DFT results

At the MACE-MPA-0 (machine-learned potential) level, AlW (space group Cmmm) (on the lattice of TiW) (remark: without LO-TO splitting) shows a highest zone-center phonon of 218 cm⁻¹.

According to PW91, HfWC2 (space group P4/mmm) has a volume of 11.4 Å³ per atom.

At the r2SCAN level, In3GaP4 (space group Cm) (+0.5% uniaxial strain along [001]) shows a calculated smallest direct gap of 0.989 eV. Experimentally, In0.75Ga0.25P (P63mc) has a band gap of 1.6 eV (nanostructure, 10 K, photoluminescence assigned to band-to-band emission).

According to PBEsol, AgGaTe2 (space group R-3m) has a density of states within about 0.2 eV of the Fermi level of 0.516 states/eV per atom, a mean Fermi velocity of 7.270 10⁵ m/s, a Drude plasma energy (mean over directions) of 5.928 eV, a Drude plasma energy (in the basal plane) of 6.052 eV, a Drude plasma energy (along c) of 5.673 eV and a resistivity times mean free path, ρλ (mean over directions) of 11.21 10⁻¹⁶ Ω m².

At the CHGNet 0.3.0 (machine-learned potential) level, CsCl-type CsI (space group Pm-3m) shows a volume of 51.1 Å³ per atom. In experiments on CsI (Pm-3m), the volume is 47.62 Å³/atom (diffraction).

According to PBE, a 2D form of Cd2SSe has a calculated band gap of 0.27 eV.

According to PBE, Al8C3Si3 (space group Cm) has a volume of 15.9 Å³ per atom.

At the HSE06@PBE level, NaMgAs (space group P4/nmm) shows a calculated band gap of 1.74 eV.